{"formula": "YInO3", "sg": "P63cm", "case": "ruthenium on the indium site (Ru_{In}), 1 in 6", "xc": "TASK", "remark": "doubtful", "calculated max. energy gap near EF [eV]": 1.324, "experiment": "undoped YInO3 (P63cm): band gap 3.8 eV (powder, diffuse reflectance edge)"}
{"formula": "Sr2Zr3O8", "sg": "C2/m", "xc": "WC", "calculated max. energy gap near EF [eV]": 3.911, "calculated E_LUMO − E_HOMO [eV]": 3.911}
{"formula": "K2NiF4-type Ba2SnO4", "case": "strontium on the barium site (Sr_{Ba}), 1 in 10", "xc": "DFT-HSE06", "calculated max. energy gap near EF [eV]": 4.463, "calculated E_LUMO − E_HOMO [eV]": 4.463}
{"formula": "TiGeO4", "sg": "P21212", "case": "silicon on the germanium site (Si_{Ge}), 1 in 8", "xc": "DD-PBE0", "calculated max. energy gap near EF [eV]": 3.828, "calculated E_LUMO − E_HOMO [eV]": 3.828}